Computed values

We ran DFT (r2SCAN) on LiCu2Al (space group P63/mmc) and found that its net magnetization is 0.00 μB/atom. When BaLaScZrO6 (space group Pmc21) is calculated with DFT (r2SCAN), the net magnetization is 0.00 μB/atom. When RhSiSe (space group Pbca, No. 61) is calculated with r²SCAN+rVV10, the net magnetization is 0.00 μB/atom. When Co3BeSi4 (space group C2/m) is calculated with DFT (PBEsol), the net magnetization is 0.00 μB/atom. When CuV2O6 (space group P-1, No. 2) is calculated with r²SCAN+U (remark: the magnetic order is undecided), the net magnetization is 0.11 μB/atom. When Na2Hf3O6(O2) (space group C2/m, No. 12) is calculated with hybrid DFT (HSE06), the net magnetization is 0.00 μB/atom. We ran DFT (r2SCAN) on perovskite GdScO3 and found that its net magnetization is 0.00 μB/atom. We ran hybrid DFT (HSE06) on TiGe3O8 (space group Pmmm, No. 47) and found that its net magnetization is 0.00 μB/atom. We ran DFT (r2SCAN) on MgMnNi4Ge2 (space group Fd-3m, No. 227) and found that its net magnetization is 0.56 μB/atom. When InSnBi (space group R3m, No. 160) is calculated with r²SCAN+rVV10, the net magnetization is 0.00 μB/atom. Measurements on NiTiO3 (R-3) find a saturation moment per atom of 0.446 μB (in a saturating field, 1.5 K, pulsed-field magnetisation). We ran r²SCAN+U on LiNbO3-type NiTiO3 and found that its net magnetization is 0.00 μB/atom. When HP-Bi2O3 is calculated with DFT (r2SCAN), the net magnetization is 0.00 μB/atom. We ran DFT (r2SCAN) on Zn4P6N12S (space group I-43m, No. 217) and found that its net magnetization is 0.00 μB/atom. When MgMnMo3O8 (space group P63mc, No. 186) is calculated with hybrid DFT (HSE06) (remark: the magnetic order is undecided), the net magnetization is 0.00 μB/atom. When YGaN2 (space group Fdd2, No. 43) is calculated with DFT (r2SCAN), the net magnetization is 0.00 μB/atom. When RuSb2O6 (space group P42/mnm, No. 136) is calculated with DFT (r2SCAN) (remark: the magnetic order is undecided), the net magnetization is 0.02 μB/atom.